Computed values

In the lab, GeI2 (P-6m2) shows a volume of 32.94 Å³/atom (diffraction). Within PBE+D3, CdI2-type GeI2 (P-3m1) is found to have a V/N of 35.1 Å³/atom.